Calculated properties

PtI3 in C2/c | r2SCAN meta-GGA | volume: 35.2 Å³ per atom
Pd3PtSi8 in No. 12 | HSE06 hybrid DFT | volume: 15.7 Å³ per atom
V (vanadium) in No. 227 | DFT (PBEsol) | volume: 13.3 Å³ per atom; vs observed: V (Im-3m): volume 13.94 Å³/atom (diffraction)
KPtO6I in No. 149 | MACE-MPA-0 (machine-learned potential) | volume: 16.2 Å³ per atom